Simulation summary

ordered NaCl$_{0.75}$Br$_{0.25}$ [I4/mmm, no. 139] ((100) biaxial strain, ε$_{∥}$ = +1.5%, ε$_{⊥}$ = 0) was studied in HSE06@PBE, where its computed band gap equals 5.80 eV.

Within LDA (VWN), MgZn$_{5}$S$_{6}$ [P3m1, no. 156] (cell parameters taken from CdZn$_{5}$S$_{6}$) is found to have a computed band gap of 1.98 eV.

Within GGA-PBEsol, VWC [P3m1, no. 156] is found to have a computed band gap of 0.00 eV.

ordered PbS$_{0.5}$Se$_{0.5}$ [Pmm2, no. 25] (+0.5% uniaxial strain parallel to [010]) was studied in LDA, where its computed band gap equals 0.36 eV. Experiment gives unstrained PbS0.5Se0.5 (alloy, Fm-3m) a band gap of 0.33 eV (300 K).

CdHgAsI [R3m, no. 160] (biaxially strained by -2% in the (0001) plane) was studied in LDA, where its computed band gap equals 0.00 eV.

Within GGA-PBE, Nb$_{2}$O$_{5}$ (niobium pentoxide) [Pmmn, no. 59] is found to have a computed band gap of 2.31 eV. As measured, Nb2O5 (phase not stated) has a band gap of 3.4 eV (n-type).

ordered Ba$_{0.25}$Sr$_{0.75}$SiN$_{2}$ [Cm, no. 8] ((001) biaxial strain, ε$_{∥}$ = +3%, ε$_{⊥}$ = 0) was studied in HSE06@PBE, where its computed band gap equals 3.70 eV.

ordered Hf$_{0.5}$Zr$_{0.25}$Ti$_{0.25}$Si [Pm, no. 6] was studied in rev-vdW-DF2, where its computed band gap equals 0.00 eV.

WS$_{2}$ (tungsten disulfide) [P6$_{3}$/mmc, no. 194] (at a pressure of 1 GPa) was studied in GW (G0W0@LDA), where its computed band gap equals 1.24 eV. Experiment gives WS2 (2H, P63/mmc) at ambient pressure a band gap of 1.3 eV (indirect).

ordered Hf$_{0.8}$Zr$_{0.2}$S$_{0.4}$Se$_{1.6}$ [P3m1, no. 156] was studied in PBE+D3(BJ) (remark: doubtful: the gap is so narrow that the bands may be crossed or inverted), where its computed band gap equals 0.14 eV.

KAsO$_{2}$ (potassium arsenite) [Pbcm, no. 57] (biaxially strained by -2% in the (100) plane) was studied in PBE0@PBE, where its computed band gap equals 5.67 eV.

W3MoS8 [P-6m2] (+3.6% shear strain between [0001] and [11-20]) was studied in HSE06@PBE, where its computed band gap equals 1.43 eV. Experiment gives Mo0.25W0.75S2 (alloy, P63/mmc) a band gap of 2.27 eV (1 layer, 300 K, scanning tunnelling spectroscopy).